We ran r²SCAN on B1 HfN and found that its volume is 11.6 Å³ per atom. As measured, it has a volume of 11.53 Å³/atom (diffraction). When a SrAlTaO5(10-2) slab [C2/c] is calculated with r²SCAN, the surface energy is 1.19 J/m². When BiCuPtS3 [P2_12_12_1] is calculated with r²SCAN, the density is 7.72 g/cm³, the energy above competing phases is -44 meV/atom and the cohesive energy is 3.90 eV/atom. We ran r2SCAN+rVV10 on RaLaAuS3 [Cmcm] and found that its hole mass in the lightest direction is 0.51 mₑ, its hole mass in the heaviest direction is 1.94 mₑ, its distance from the holes' edge to the other spin's is 0.00 eV and its holes' distance to the next band at their edge is 0.14 eV. When the (011) surface of alpha-P4S3 [Pnma] is calculated with r2SCAN+rVV10, the surface energy is 0.16 J/m². We ran HSEsol on InAl31Si16Te16 [P2] and found that its volume is 26.0 Å³ per atom. We ran r²SCAN on Sr3(BO3)2 [Pnnm] and found that its net magnetic moment is 0.00 μB per atom. We ran r²SCAN on a La4Ir(001) slab [I4_1/amd] and found that its surface energy is 0.78 J/m².